Simulation summary

As measured, CdTe (F-43m) has a volume of 34.01 Å³/atom (diffraction). Calculations on zinc-blende CdTe with rVV10 yield a volume per atom of 36.4 Å3/atom.
With PBE+D3, we obtain for HgIn2S4 (Fd-3m) a formation energy from the elements of -0.52 eV/atom.
Calculations on TiCu3LiS4 (P-43m) with r2SCAN yield an atomisation energy per atom of 4.27 eV/atom.
Calculations on Ni3S4 (Fd-3m) with vdW-DF2 yield a spin moment of nickel of 0.00 Bohr magnetons.
In experiments on Sn2SrSe4 (Fdd2), a = 21.892, b = 21.893, c = 13.547 Å (293 K, diffraction, on the paper's own axes). Calculations on Sn2SrSe4 (Fdd2) with r2SCANh (remark: it relaxed far from the starting structure) yield a lattice constant a of 21.304 Å, a unit-cell parameter b of 21.207 Å and a unit cell dimension c of 15.495 Å.
Experimentally, PbSe (Fm-3m) has a C44 of 15.9 GPa (300 K). With r2SCAN+D3, we obtain for B1 PbSe an elastic stiffness coefficient c33 of 137 GPa, an elastic stiffness coefficient c44 of 18.2 GPa and an elastic stiffness coefficient c66 of 18.2 GPa.
When MnEuO3 (Pnma) is measured, a = 5.866, b = 7.448, c = 5.34 Å (diffraction, on the paper's own axes). With vdW-DF-cx, we obtain for perovskite MnEuO3 a lattice constant a of 5.370 Å, a unit-cell parameter b of 7.587 Å and a unit cell dimension c of 5.369 Å.
When Hg3Se2Br2 (C2/m) is measured, the band gap is 2.22 eV (direct). Calculations on Hg3Se2Br2 (C2/m) with PBEsol yield a calculated direct band gap of 1.39 eV.
With rev-vdW-DF2, we obtain for In4P6S18 (P21/c) a formation energy from the elements of -0.39 eV/atom.
With B3LYP, we obtain for SrO2H2 (Pnma) a lattice constant a of 10.186 Å, a unit-cell parameter b of 3.968 Å and a unit cell dimension c of 6.138 Å.
Calculations on cubic spinel In2CdO4 with r2SCAN yield a formation energy from the elements of -1.70 eV/atom.
Calculations on YAu3 (Pmmn) with vdW-DF-cx yield a formation energy from the elements of -0.75 eV/atom.